Computed values

LiScAuAl in F-43m by N12-SX => computed direct gap Eg,dir 1.601 eV
orthorhombic lutetium sesquitelluride (Lu2Te3) in Fddd, #70, (100) facet, 8.4 Å thick layer by HSE06 => computed direct gap Eg,dir 1.671 eV
orthorhombic CsHO (100) surface in Pnma, #62, 8.8 Å thick layer by r2SCAN+rVV10 => computed direct gap Eg,dir 3.301 eV
tetragonal AgBaBi (100) surface in P4/nmm, #129, 5.0 Å thick layer by HSE06 => computed direct gap Eg,dir 0.390 eV
rhombohedral I2RbTl (11-20) surface in R3m, #160, 9.8 Å thick layer by HSE06 => computed direct gap Eg,dir 3.774 eV
tetragonal CdNaPS4 (100) surface in I-4, #82, 9.6 Å thick layer by HSE06 => computed direct gap Eg,dir 3.670 eV
tetragonal titanium orthosilicate (TiSiO4) in P-42_1m, #113 by HSE06 => computed direct gap Eg,dir 3.399 eV, directionally averaged hole effective mass (harmonic mean) 1.823 m₀
trigonal As2Ge2KNa in P3m1, #156 by HSE06 => computed direct gap Eg,dir 1.054 eV
tetragonal InLaOSe2 in P4/nmm, #129 by HSE06 => computed direct gap Eg,dir 1.951 eV
monoclinic silver antimony disulfide (AgSbS2) in P2/c, #13 by HSE06 => computed direct gap Eg,dir 1.363 eV; vs experiment: AgSbS2 (miargyrite, monoclinic, Cc): band gap = 1.72 eV (powder, diffuse reflectance spectroscopy)
monoclinic In6S2Se3Te in Cm, #8, 2D sheet, 1 ML by HSE06+D3(BJ) => computed direct gap Eg,dir 2.272 eV, directionally averaged hole effective mass (harmonic mean) 0.303 m₀
monoclinic Cd3S2Se in Cc, #9 by HSE06 => computed direct gap Eg,dir 1.961 eV
monoclinic GaInS2 (010) surface in P2_1/m, #11, 5.5 Å thick layer by GW (G0W0@PBEsol) => computed direct gap Eg,dir 3.526 eV
monoclinic BrHIn in C2/m, #12 by HSE06 => computed direct gap Eg,dir 2.649 eV
monoclinic Cd3SeTe2 in Cc, #9 by HISS => computed direct gap Eg,dir 1.748 eV
orthorhombic CdHgSSe (100) surface in Pmn2_1, #31, 6.3 Å thick layer by HISS => computed direct gap Eg,dir 2.677 eV
tetragonal Ag4Cl5Na in I4/mmm, #139 by HSE06 => computed direct gap Eg,dir 3.987 eV
cubic H6IrNaRa (110) surface in F-43m, #216, 8.4 Å thick layer by r2SCAN+rVV10+SOC (remark: doubtful: the cells may differ in a second way, such as a distortion that only some of them made, so their differences needn't come from the stated change) => computed direct gap Eg,dir 3.106 eV
tetragonal GeK2MgSe4 (001) surface in I-42m, #121, 10.0 Å thick layer by HSE06 => computed direct gap Eg,dir 1.187 eV
tetragonal AlCsTe2 in I4/mcm, #140 by HSE06 => computed direct gap Eg,dir 2.991 eV
orthorhombic Cd2OSe (110) surface in Cmc2_1, #36, 3.6 Å thick layer by HSE06 => computed direct gap Eg,dir 2.938 eV
orthorhombic Cd4S3Se (110) surface in Pmn2_1, #31, 10.9 Å thick layer by HISS => computed direct gap Eg,dir 2.922 eV
monoclinic Pt3S8Sn in P2/m, #10 by HSE06+D3 => computed direct gap Eg,dir 2.157 eV
tetragonal Al4GaN5 (100) surface in I-4, #82, 7.0 Å thick layer by HSEsol => computed direct gap Eg,dir 1.696 eV